Ga4CaO7 in C2/c, No. 15 | PBE | average volume per atom 14 Å^3/atom; vs measured: volume = 13.36 Å³/atom (diffraction)
Nb5P6 in P63/mcm, +0.75% biaxial strain in the (0001) plane | PBE | calculated energy gap 0.0 eV
WTaS2Se2 in P-6m2, No. 187 | PBE (remark: doubtful: it includes the strain energy of another functional's geometry) | formation enthalpy -0.8 eV per atom
HgZnK2Br6 in P4/mmm, No. 123, under 4.5 GPa pressure | AM05 | density of states within about 0.2 eV of the Fermi energy 0.037 states/eV per atom
Sn4NbSc in F222, No. 22, +2% equibiaxial strain in (010) | PBEsol | density of states within about 0.2 eV of the Fermi energy 0.458 states/eV per atom | elastic strain energy 12.60 meV atom⁻¹ | average in-plane stress (tensile positive) 4.768 GPa
InAg2Sb in P4/mmm, No. 123 | PBE | average volume per atom 22 Å^3/atom
GaAlAs2 in P3m1 | HSE06@PBE | calculated lowest direct bandgap 1.750 eV
copper iron selenide (CuFeSe2) in R-3m, No. 166, input structure in space group R-3m | PW91 | calculated energy gap 0.0 eV
alpha-LiSiNO | PBE | a 5.235 Å | b 6.411 Å | cell parameter along the c axis 4.789 Å | calculated density 2.688 g/cm³ | nearest-neighbor distance averaged over all atoms 1.728 Å | minimum first-shell distance around N 1.763 Å; vs measured: a = 5.199, b = 6.389, c = 4.74 Å (on the paper's own axes)
BaInF3 in Pm-3m, No. 221 | PBE | lowest zone-centre optic mode frequency (negative when imaginary) -201.8 cm⁻¹
MoCrN2 in P3m1, No. 156, -3% axial strain along [1-100] at fixed cross-section | PET-OMat-S (machine-learned potential) | elastic strain energy 11.82 meV atom⁻¹ | uniaxial stress σ (positive in tension) -15.58 GPa
Sn4S5Se3 in Cm, No. 8 | PET-OMAD-S+D3(BJ) (machine-learned potential) | formation enthalpy -0.5 eV per atom
zinc-blende SiGe, -1.5% equibiaxial strain in (001) | PBEsol | average volume per atom 21 Å^3/atom
Nb3TiO8 in Immm, No. 71, -2% equibiaxial strain in (001) | r2SCAN+rVV10 | density of states within about 0.4 eV of the Fermi energy 0.294 states/eV per atom
3C-silicon carbide | PET-OMAD-S (machine-learned potential) | average volume per atom 10 Å^3/atom; vs measured: volume = 10.35 Å³/atom (diffraction)
Mg4S2TeSe in P-4m2, No. 115 | PET-OMat-S (machine-learned potential) | shear modulus (VRH average) 14.31 GPa | Young's modulus (Voigt–Reuss–Hill average) 38.85 GPa | elastic stiffness constant C11 70.22 GPa | elastic stiffness constant C12 26.74 GPa | elastic stiffness constant C13 40.31 GPa | elastic stiffness constant C33 53.36 GPa